Sc2H3P3O9 (P63/m) (-1.5% biaxial strain in the (0001) plane) was studied in DFT-PBE, where its volume equals 14.1 Å3/atom. Measurements on unstrained Sc2H3P3O9 (P63/m) find a volume of 13.52 Å³/atom (293 K, diffraction). Within DFT-PBE, rocksalt CaSe is found to have a volume of 26.4 Å3/atom. monoclinic Cu5 Mn1 (P2/m) ([001] axis strained uniaxially by +1.5%) was studied in MACE-MPA-0 (machine-learned potential), where its volume equals 12.5 Å3/atom. cubic Cu1 O6 Pb2 Te1 (Fm-3m) was studied in DFT-PBE, where its volume equals 13.6 Å3/atom.